First-principles data

Ba3MgNb2O9 (P-3m1); r2SCAN0; computed E$_g$^dir: 5.68 eV
rock-salt MgO; RPBE (remark: without LO-TO splitting); top zone-centre optical mode: 346 cm^-1; vs experiment: highest zone-centre phonon 401 cm⁻¹ (rocksalt, powder, IR absorption)
orthorhombic Ru$_2$Si$_3$; vdW-DF3-opt2; lattice parameter a: 11.099 Å; b-axis lattice constant: 8.980 Å; lattice constant c: 5.554 Å; vs experiment: a = 10.991, b = 8.905, c = 5.495 Å (diffraction, on the paper's own axes)
PrB$_6$ (Pm$\bar{3}$m); HSEsol; lattice parameter a: 4.114 Å; vs experiment: a = 4.121 Å (CaB6 type)
K$_3$Ta$_2$AsSe$_{11}$ (Cc); vdW-DF3-opt2; ΔH$_f$: -0.72 eV per atom
ScAlO3 perovskite (Pnma); r2SCAN meta-GGA; bulk modulus: 230 GPa; vs experiment: bulk modulus 232 GPa (orthorhombic perovskite, 298 K)
Na$_2$MnGe$_2$Se$_6$ (I4/mcm); vdW-DF2; atomic volume: 29.3 Å3/atom; vs experiment: volume 26.19 Å³/atom (153 K, diffraction)
ZrB$_{12}$ (Fm$\bar{3}$m); r2SCAN meta-GGA; lattice parameter a: 7.393 Å; vs experiment: a = 7.408 Å
SbSBr (Pnma), using the r2SCAN-rVV10 relaxed structure; evGW0; computed energy gap: 2.75 eV; vs experiment: band gap 2.22 eV (SbSI type)
SrHfO3 (Pnma), on the r2SCAN structure; an optimally tuned hybrid with spin-orbit coupling; computed E$_g$^dir: 6.59 eV; vs experiment: SrHfO3 (Pnma): band gap 6.1 eV (film, spectroscopic ellipsometry)
perovskite CaSnO$_3$; DFT-LDA; modulus of elasticity in shear (isotropic): 85.8 GPa; isotropic Young's modulus: 220 GPa; ν (polycrystalline): 0.285; C11: 312 GPa; C12: 108 GPa; C13: 129 GPa; vs experiment: shear modulus 89.3 GPa (powder, ultrasonic interferometry)
CoBr2 (P-3m1); rVV10; ΔH$_f$: -0.31 eV per atom; vs experiment: formation enthalpy -52.8 kcal/mol (298 K)
BaTi$_4$O$_9$ (Pmmn); r2SCANh; ε(0): 42.8; vs experiment: static permittivity 37.97 (ceramic, at 4 GHz)
Al$_2$W$_3$O$_{12}$ (Pbcn); HSE06+D3 (remark: D3 may have made this false); computed E$_g$^dir: 6.32 eV
BaIn2O4 (P21/c); GGA-PBEsol; lattice parameter a: 10.401 Å; b-axis lattice constant: 5.834 Å; lattice constant c: 14.413 Å; crystallographic angle β: 109.92 deg
AlTi4N3 (P63/mmc); RPBE (remark: the same as without the splitting, since it is a metal in RPBE); highest zone-centre mode frequency (LO/TO splitting included): 579 cm^-1
orthorhombic perovskite TmFeO$_3$; HSE06 hybrid DFT; ε(0): 26.0
chalcopyrite CdSnP2 (I-42d); BEEF-vdW; ΔH$_f$: -0.12 eV per atom; vs experiment: formation enthalpy -89.8 kJ/mol
α-Sn (Fd-3m); r2SCAN meta-GGA; C33: 66.8 GPa; C44: 32.8 GPa; C66: 32.8 GPa; vs experiment: C44 36.2 GPa (inelastic neutron scattering)
perovskite KMgF3 (Pm-3m); B3LYP; atomic volume: 13.0 Å3/atom; vs experiment: volume 12.70 Å³/atom (diffraction)
tetragonal CsPb$_2$Br$_5$, using the r2SCAN-rVV10 relaxed structure; PBEsol with ACBN0's U's; computed energy gap: 3.94 eV; vs experiment: optical gap 3.54 eV (tetragonal layered, powder, solid-state electronic absorption)
BaNd$_2$ZnO$_5$ (I4/mcm); PBE+D3; ε(0): 27.2; vs experiment: static permittivity 22.6 (ceramic, at 8.9 GHz)
BaCoF4 (Cmc21); r2SCAN meta-GGA; atomic volume: 14.8 Å3/atom; vs experiment: volume 15.02 Å³/atom (diffraction)
rock-salt LaTe (Fm-3m); revPBE+D3; lattice parameter a: 6.373 Å; vs experiment: a = 6.429 Å (NaCl type)
InBr (Cmcm); revTPSS; lattice parameter a: 4.478 Å; b-axis lattice constant: 12.086 Å; lattice constant c: 4.593 Å; vs experiment: a = 4.46, b = 12.39, c = 4.73 Å (diffraction, on the paper's own axes)
hexagonal P$_4$O$_{10}$; HSE06 hybrid DFT (remark: it relaxed far from the starting structure); lattice parameter a: 11.311 Å; lattice constant c: 13.858 Å; vs experiment: a = 10.229, c = 13.526 Å (diffraction)
Cr3Si-type Mo$_3$Si; r2SCAN meta-GGA; isotropic Young's modulus: 358 GPa; ν (polycrystalline): 0.275; vs experiment: Young's modulus 295 GPa (A15)
K$_2$Mg(CO$_3$)$_2$ (R$\bar{3}$m); LAK; bulk modulus: 73 GPa; vs experiment: bulk modulus 57 GPa (single crystal, synchrotron single-crystal XRD in a diamond-anvil cell)
triclinic Ag$_2$Mo$_2$O$_7$; r2SCAN0; electronic dielectric constant: 4.28
zircon-type NdVO$_4$; HSE06+D3 (remark: 4f levels left out); computed E$_g$^dir: 4.63 eV; vs experiment: optical gap 3.72 eV (zircon, single crystal, 298 K, direct, optical absorption)
hcp Tb (P63/mmc); r2SCANh (remark: 4f moments left out); spin magnetic moment μ$_S$ on the terbium atom: 0.40 μ_B; vs experiment: ordered moment 9.5 μB (hcp, for Tb, neutron diffraction)
P$_2$Se$_5$ (P2$_1$/c); optB86b-vdW; ΔH$_f$: 0.01 eV per atom